Computed values

TaSi3C4 (P3m1), +0.8% uniaxial strain along [11-20]
functional: PET-OMat-S (machine-learned potential)
average volume per atom: 11.5 Å³/atom

GaIn3N4 (P-43m)
functional: AM05
average volume per atom: 14.4 Å³/atom

In3AlN3As (Pmmm)
functional: PBE
average volume per atom: 15.2 Å³/atom

skutterudite IrSb3, -2.4% uniaxial strain along [111]
functional: revTPSS
average volume per atom: 24.7 Å³/atom
measured: unstrained IrSb3 (Im-3): volume 24.76 Å³/atom (diffraction)

W2AlN3 (Immm), at 4 GPa
functional: PBEsol
average volume per atom: 9.3 Å³/atom

ordered AlP0.75As0.25 (Amm2)
functional: r2SCAN
average volume per atom: 21.1 Å³/atom

spinel ZnAl2Se4
functional: SevenNet-0 (machine-learned potential)
average volume per atom: 21.9 Å³/atom
measured: ZnAl2Se4 (I-4): volume 23.58 Å³/atom (diffraction)

SrHfZn2 (P4/mmm), -2% uniaxial strain along [001]
functional: SevenNet-0 (machine-learned potential)
average volume per atom: 23.1 Å³/atom

MgCo2O4 (Pmmn), -2.4% biaxial strain in the (100) plane
functional: PET-OMAD-S (machine-learned potential)
average volume per atom: 9.1 Å³/atom

hcp Ru (P6_3/mmc)
functional: rev-vdW-DF2
average volume per atom: 13.8 Å³/atom
measured: volume 13.55 Å³/atom (diffraction)

Ta2Al3C4 (P6_3/mmc), -1% uniaxial strain along [1-100]
functional: PBEsol
average volume per atom: 11.0 Å³/atom

ordered Sn0.5Ge1.5SiN4 (Pm), +0.5% biaxial strain in the (001) plane
functional: LDA
average volume per atom: 12.1 Å³/atom

B2NP (P3m1), at 1.5 GPa
functional: PBE+D3(BJ)
average volume per atom: 9.5 Å³/atom

TiNb2TaC4 (P2/m)
functional: PET-MAD-S 1.6 (machine-learned potential)
average volume per atom: 11.0 Å³/atom

Ce3Ga (Pm-3m), at 0.5 GPa
functional: MACE-MPA-0 (machine-learned potential)
average volume per atom: 25.1 Å³/atom

ordered Zr0.5Ti0.5O2 (Pmmm)
functional: rigid-ion Morse (force field)
average volume per atom: 11.8 Å³/atom

InAlCO (P3m1), +1.2% biaxial strain in the (0001) plane
functional: PET-OMAD-S (machine-learned potential)
average volume per atom: 13.9 Å³/atom

AgTaO3 (R-3c)
functional: RPBE
average volume per atom: 12.8 Å³/atom
measured: AgTaO3 (R3c): volume 12.10 Å³/atom (diffraction)

ZrSiGeO6 (P2)
functional: PBE
average volume per atom: 18.6 Å³/atom

GaInN2 (P3m1)
functional: GFN1-xTB (tight binding)
average volume per atom: 15.0 Å³/atom

SnC (P6_3/mmc)
functional: MACE-MPA-0 (machine-learned potential)
remark: doubtful: it relaxed to a cell whose proportions differ from the given one's by over 8%
average volume per atom: 15.1 Å³/atom

Sr2MnOsO6 (P4/mmm)
functional: PBE
average volume per atom: 12.2 Å³/atom

LaLuTa2O8 (C2)
functional: PET-OMat-S+D3(BJ) (machine-learned potential)
average volume per atom: 12.7 Å³/atom

Cr2AlNbSe6 (R3), +0.75% biaxial strain in the (0001) plane
functional: PBEsol
average volume per atom: 19.7 Å³/atom